TiVC in P21/m / HSE06 hybrid DFT / ΔH<sub>f</sub>: -0.66 eV per atom
HfZr<sub>2</sub>S<sub>2</sub>Se<sub>4</sub> in P3m1, external pressure of 1.5 GPa / HSE06+D3(BJ) / calculated band gap: 0.67 eV
CaLaSi<sub>2</sub> in Pmc2<sub>1</sub> / r2SCAN meta-GGA / near-Fermi-level density of states (DOS, window half-width ≈ 0.2 eV): 0.669 states/eV per atom
Ta<sub>2</sub>NbV<sub>3</sub> in R-3m / PET-OMAD-S (machine-learned potential) / bulk elastic modulus: 179 GPa
LuAsTe in P4/nmm / r2SCAN meta-GGA (remark: without LO-TO splitting) / highest phonon wavenumber at q = 0 (without LO–TO splitting): 161 cm⁻¹
Pt2Cu5Ni in I4/mmm / EAM (force field) / Hill shear modulus: 55.79 GPa / VRH Young's modulus: 151.1 GPa / maximum phonon frequency at Γ (simulation cell): 283.4 cm⁻¹ / energy of mixing ΔE<sub>mix</sub> (reference states: PtNi<sub>3</sub> and PtCu<sub>3</sub>, both in space group Pm-3m): 2.342 meV per atom / VRH Poisson's ratio: 0.354 / polycrystalline longitudinal elastic wave velocity v<sub>l</sub>: 4.268 km s⁻¹
KNa<sub>4</sub>Cl<sub>5</sub> in R-3m / DFT (PBEsol) / lowest optical phonon frequency at Γ (imaginary shown as negative): 53.64 cm⁻¹
TlGeSbI₆ in P312, #149 / WC / electron effective mass: 0.37 m_0
SrCu3S3O in Pm / MACE-MPA-0 (machine-learned potential) / bulk elastic modulus: 51 GPa
CoNi<sub>5</sub> in P4/mmm / r2SCAN+rVV10 / total magnetic moment per atom: 0.93 μ_B/atom
Ag in Fm-3m, +1.6% uniaxial strain along [111] / SCAN / cell volume per atom: 17.1 Å^3/atom; vs experiment: unstrained Ag (Fm-3m): volume = 17.05 Å³/atom (293 K, diffraction)
TiSiO<sub>4</sub> (titanium orthosilicate) in F-43m / DFT (PBEsol) / lowest optical phonon frequency at Γ (imaginary shown as negative): 25.13 cm⁻¹ / average ε<sub>∞</sub>: 2.597 / directionally averaged long-wavelength refractive index: 1.612 / optical anisotropy Δn (n<sub>e</sub> − n<sub>o</sub>): 0.000
Cr3Si-type V<sub>3</sub>Ge, -1.5% uniaxial strain parallel to [001] / DFT (PBEsol) (remark: without LO-TO splitting) / highest phonon wavenumber at q = 0 (without LO–TO splitting): 296 cm⁻¹
MgZrSb in P4/nmm / PET-OMAD-S (machine-learned potential) / ΔH<sub>f</sub>: -0.57 eV per atom
Sr<sub>3</sub>SSe<sub>2</sub> in Immm / r2SCAN-L / ΔH<sub>f</sub>: -2.30 eV per atom
Au2AlGaS4 in I-4 / OFR2 / cell volume per atom: 20.7 Å^3/atom
MgCdZn<sub>2</sub>Te<sub>3</sub>S in Cm / DFT-LDA / ΔH<sub>f</sub>: -0.58 eV per atom
Sr2GaSn in Amm2 / DFT (PBEsol) / cell volume per atom: 31.9 Å^3/atom
EuZn2GaSi in I4mm / r2SCAN+SOC / near-Fermi-level density of states (DOS, window half-width ≈ 0.2 eV): 0.795 states/eV per atom / highest spin magnetic moment among all atomic sites: 6.426 μB / maximum absolute local orbital moment: 0.334 μB
Ge<sub>3</sub>S<sub>5</sub>Se in Cm / r2SCAN+rVV10 (remark: doubtful: it includes the strain energy of another functional's geometry) / ΔH<sub>f</sub>: -0.31 eV per atom
CaPd<sub>2</sub>Sn in R-3m / HSE06 hybrid DFT / ΔH<sub>f</sub>: -0.86 eV per atom
LuScSe2 in P4/mmm / DFT (PBEsol) (remark: without LO-TO splitting) / highest phonon wavenumber at q = 0 (without LO–TO splitting): 226 cm⁻¹
RuCoGaGe in F-43m / DFT (PBEsol) / intrinsic resistivity at 300 K: 16.5 μΩ cm
In3GaP3Bi in Cm / r2SCAN meta-GGA / D<sub>calc</sub>: 5.509 g/cm³ / mean nearest-neighbour distance: 2.529 Å / unit-cell parameter a: 14.04 Å / b-axis lattice constant: 4.219 Å / c-axis length: 7.394 Å / β (conventional cell): 99.66 deg
β-CuCNS in P6<sub>3</sub>mc, (10-10) plane strained biaxially by -1% / r2SCAN meta-GGA / calculated band gap: 2.17 eV; vs experiment: unstrained CuCNS (P63mc): band gap = 3.6 eV
CdHg3F8 in Pm / HSE06 hybrid DFT / calculated band gap: 3.11 eV
CsCuTe in P6<sub>3</sub>/mmc / PET-OMat-S+D3(BJ) (machine-learned potential) / bulk elastic modulus: 30 GPa
Sc<sub>2</sub>RuPt in P4/mmm / PET-OMat-S (machine-learned potential) / Hill shear modulus: 59.04 GPa / VRH Young's modulus: 155.1 GPa / elastic stiffness coefficient c<sub>11</sub>: 222.0 GPa / elastic stiffness coefficient c<sub>12</sub>: 99.41 GPa / elastic stiffness coefficient c<sub>13</sub>: 93.73 GPa / elastic stiffness coefficient c<sub>33</sub>: 227.3 GPa
Ir3Ga in I4/mcm / PET-OMAD-S (machine-learned potential) / Hill shear modulus: 117.8 GPa / VRH Young's modulus: 311.0 GPa / elastic stiffness coefficient c<sub>11</sub>: 477.2 GPa / elastic stiffness coefficient c<sub>12</sub>: 175.6 GPa / elastic stiffness coefficient c<sub>13</sub>: 206.9 GPa / elastic stiffness coefficient c<sub>33</sub>: 458.4 GPa
Ba<sub>4</sub>MgZn in P4/mmm / LAK (remark: doubtful: it includes the strain energy of another functional's geometry) / ΔH<sub>f</sub>: -0.09 eV per atom
BaCa<sub>2</sub>S<sub>3</sub> in Immm / SOGGA / cell volume per atom: 25.4 Å^3/atom
SrHg<sub>2</sub>As<sub>2</sub> in R-3m, at the lattice parameters of SrSn<sub>2</sub>As<sub>2</sub> / DFT (PBEsol) / near-Fermi-level density of states (DOS, window half-width ≈ 0.2 eV): 0.159 states/eV per atom